Calculated properties

ZnCdGa₄O₈ (F4̄3m, #216), -4.5% biaxial strain in the (001) plane, other dimensions held; HSE06@PBE; calculated Eg (direct) 4.141 eV
cubic SrTiO₃, +1% biaxial strain in the (111) plane; hybrid DFT (HSE06); calculated Eg (direct) 3.425 eV; vs experiment: unstrained SrTiO3 (Pm-3m): smallest direct gap = 3.85 eV (spectroscopic ellipsometry at room temperature)
LaAlO₃ (I4/mcm, #140); MS2; calculated Eg (direct) 3.856 eV; vs experiment: LaAlO3 (R-3c): band gap = 5.6 eV (single crystal, optical measurement)
MgHg₂ZnTe₄ (Pm, #6), at 3 GPa; HSE06@PBE; calculated Eg (direct) 1.159 eV
In₂GaP₃ (Imm2, #44), -2.4% uniaxial strain along [001], other dimensions held; rSCAN; calculated Eg (direct) 1.429 eV
WMoS4 (P-6m2), +1.2% uniaxial strain along [11-20]; DFT (LDA); calculated Eg (direct) 1.498 eV; vs experiment: unstrained WMoS4 (alloy, P63/mmc): smallest direct gap = 1.85 eV (photoluminescence)
ZnO (F-43m), +1.6% uniaxial strain along [111], other dimensions held; GW (G0W0@PBE); calculated Eg (direct) 1.601 eV; vs experiment: unstrained ZnO (zinc blende, F-43m): band gap = 3.27 eV
In₂AlP₃ (I4̄m2, #119), on the lattice of In2AlAs3; DFT-PBEsol; calculated Eg (direct) 0.627 eV
HfZrS₄, two-dimensional structure, +3% biaxial strain in its plane; PBE0@PBE; calculated Eg (direct) 3.285 eV
Pb2ZrSnO6 (R3m); DFT (r2SCAN); calculated Eg (direct) 3.420 eV
Mg₃CdZn₄O₈ (Pm, #6); HSE06@PBE; calculated Eg (direct) 2.929 eV
Zr2HfTiO8 (P1); TPSS; calculated Eg (direct) 2.922 eV
cubic ZnTe, -3% biaxial strain in the (110) plane, other dimensions held; GW (G0W0@PBE); calculated Eg (direct) 2.199 eV; vs experiment: unstrained ZnTe (zincblende, F-43m): band gap = 2.28 eV (300 K)
Ba₃Pb₃Nb₄S₁₆ (C2/m, #12); HSE06@PBE; calculated Eg (direct) 2.631 eV
wurtzite InAs (P6₃mc, #186); r2SCAN+D3(BJ); calculated Eg (direct) 0.233 eV; vs experiment: InAs (wurtzite, P63mc): band gap = 0.48 eV (nanostructure, 10 K, polarized photocurrent spectroscopy)
H₄MgZnO₄ (C2/m, #12), +1.5% uniaxial strain along [010], other dimensions held; DFT (LDA); calculated Eg (direct) 3.683 eV
HfZrGeO6 (P3m1); DFT (r2SCAN); calculated Eg (direct) 2.772 eV
PBr3 (P63), +1% biaxial strain in the (0001) plane, other dimensions held; PBE0; calculated Eg (direct) 4.807 eV
CsCuCl₃ (C222₁, #20); PBE+D4; calculated Eg (direct) 0.459 eV; vs experiment: CsCuCl3 (hexagonal, P6122): optical gap = 2.2 eV (film, 298 K, direct, UV-Vis Tauc plot)
GeSi5N8 (R-3m); PBE0@PBE; calculated Eg (direct) 4.331 eV
MoSSe (P-6m2); HSE06@PBE; calculated Eg (direct) 1.907 eV
tetragonal WO₃ (P4/ncc, #130); PBE0; calculated Eg (direct) 2.999 eV; vs experiment: WO3 (P21/c): smallest direct gap = 3.5 eV (direct optical gap, photoelectrochemical)
GeSe, two-dimensional structure, +6% biaxial strain in its plane; DFT-PBE; calculated Eg (direct) 1.512 eV
In₂SeS, two-dimensional structure; HSE06@PBE; calculated Eg (direct) 2.440 eV